Calculated properties

- Pt4Sr2GeSb3 (space group P-4m2): r2SCAN mean density of states in a window of roughly ±0.4 eV centred on EF 0.451 states/eV per atom
- Tb3Tl2RbS6 (space group C2/m): HISS largest local spin magnetic moment μ_spin 5.985 Bohr magnetons
- α-Ga2O3 (space group R-3c), (0001) surface, 6.7 Å film: r2SCAN ionization potential (IP) 7.25 eV
- Ag5Au6Ge (space group C2/m), (010)-oriented surface, d_slab = 13.0 Å: HSE12s WF 4.45 eV
- ordered Sr0.5Ca0.5AgAs (space group P-3m1), (11-20)-oriented surface, d_slab = 6.7 Å: HISS EA 3.70 eV
- B2 CoSi: MS-B86bl mean density of states in a window of roughly ±0.4 eV centred on EF 0.523 states/eV per atom, degree of spin polarisation around EF -62.81 %, largest local spin magnetic moment μ_spin 0.917 Bohr magnetons
- CuRh3Mg4 (space group I4/mmm), (100)-oriented surface, d_slab = 8.7 Å: HISS (remark: doubtful: it includes the strain energy of another functional's geometry) surface energy σ 1.53 J m⁻²
- Sn2Nb (space group I4/mmm), (100)-oriented surface, d_slab = 5.4 Å: HSE06 calculated Eg 0.00 eV; vs expt.: bulk Sn2Nb (Fddd): band gap = 0 eV (a metal, no gap)